First-principles data

ordered Mg$_{0.4}$Zn$_{0.6}$Te in Imm2, (100) face, film 4.4 angstroms in thickness; PBEsol; IP: 5.6 eV
Co-Pd-Ni compound CoPdNi, thin (11-20)-oriented layer, thickness ~8 Å, Fe replacing the outermost Pd atoms; PBEsol; electronic density of states near the Fermi level (within about 0.2 eV): 1.164 states/eV per atom; spin polarization near the Fermi level: -76.70 %; largest local spin magnetic moment μ$_{spin}$: 3.084 μB
calcium bismuth oxide (CaBi$_2$O$_6$) in Pmn2$_1$; PBEsol; directional harmonic mean hole mass ⟨1/m$_h$*⟩⁻¹: 3.332 m0
vanadium molybdenum nitride (VMoN$_2$) in P-3m1; LDA; mean atomic volume: 9 Å3/atom
Al$_3$P$_2$As in Pmn2$_1$, (100) face, film 7.9 angstroms in thickness; RPBE; calculated lowest direct band-gap energy E$_{dir}$: 1.620 eV
Zr2V2GeSi in P4mm, neutral V interstitial, 24-atom cell, from the pure elements; PET-OMat-S (machine-learned potential); ΔE$_f$: 4.4 eV
titanium tantalum niobium carbide (TiTa$_2$NbC$_4$) in R3m; r²SCAN; cell parameter a: 3.142 angstrom; c lattice constant: 30.73 angstrom
Ti$_2$CN in R-3m, (11-20) face, film 4.5 angstroms in thickness; r²SCAN; work function φ: 3.8 eV
cubic KBH$_4$ in F-43m; LDA; mean atomic volume: 11 Å3/atom; vs lab value: KBH4 (P42/nmc): volume = 12.01 Å³/atom (diffraction)
perovskite BaZrS$_3$, (100) face, film 10.6 angstroms in thickness; HSE06@PBE; calculated band-gap energy: 2.1 eV; vs lab value: bulk BaZrS3 (orthorhombic perovskite, Pnma): band gap = 1.96 eV (single crystal, 80 K, photoluminescence)
Li5TaO5 in C2/m, W substituting for Ta, 1 in 6; PBE; net spin magnetic moment per cell: 0.998 μB; largest local spin magnetic moment μ$_{spin}$: 0.708 μB
manganese sulfide (MnS$_2$) in Pa-3; PBE (remark: doubtful); electronic density of states near the Fermi level (within about 0.4 eV): 0.524 states/eV per atom
ordered InAlSe$_{0.5}$S$_{2.5}$ in C2; PBEsol; calculated band-gap energy: 1.2 eV
ordered SnS$_{0.5}$Se$_{0.5}$ in R-3m, (11-20) face, film 4.1 angstroms in thickness; MS2; calculated lowest direct band-gap energy E$_{dir}$: 1.577 eV
ordered Ba$_{0.25}$Sr$_{0.75}$FCl in I4mm; SevenNet-l3i5+D3(BJ) (machine-learned potential); bulk modulus K: 50 GPa
GeSb2SeTe3 in R3m; rev-vdW-DF2; mean atomic volume: 30 Å3/atom
platinum palladium silicide (PtPdSi$_2$) in Pmc2$_1$; LDA; electronic density of states near the Fermi level (within about 0.2 eV): 0.249 states/eV per atom
Hf2Zr3NbN6 in P3m1; PBE; electronic density of states near the Fermi level (within about 0.4 eV): 0.285 states/eV per atom
Ta2VN3 in P-6, Hf substituting for Ta (6-fold site), 25% Hf; r²SCAN; cell parameter a: 5.135 angstrom; c lattice constant: 2.860 angstrom; avg. dopant–NN distance (6 neighbors): 2.183 angstrom
ordered MgAl$_{0.5}$In$_{1.5}$S$_4$ in R-3m; PET-OMAD-S (machine-learned potential); bulk modulus K: 70 GPa
ordered Zr$_{0.5}$Ti$_{0.5}$GeSi in F222, $\mathrm{Zr_{Ge}}^{0}$ center, supercell size: 36 atoms; PBE; electronic density of states near the Fermi level (within about 0.4 eV): 0.432 states/eV per atom
BaCO$_3$ in Pnma, (001) face, film 17.7 angstroms in thickness; HSE06@PBE; calculated band-gap energy: 4.9 eV
HInO$_2$ in Pmn2$_1$, $\mathrm{F_{i}}^{0}$ center, supercell size: 32 atoms; r²SCAN; maximum host-atom displacement: 0.496 angstrom
rhombohedral Sb, (11-20) face, film 8.7 angstroms in thickness; revPBE+D3(BJ) (remark: doubtful: it includes the strain energy of another functional's geometry); surface energy σ: 0.8 J m-2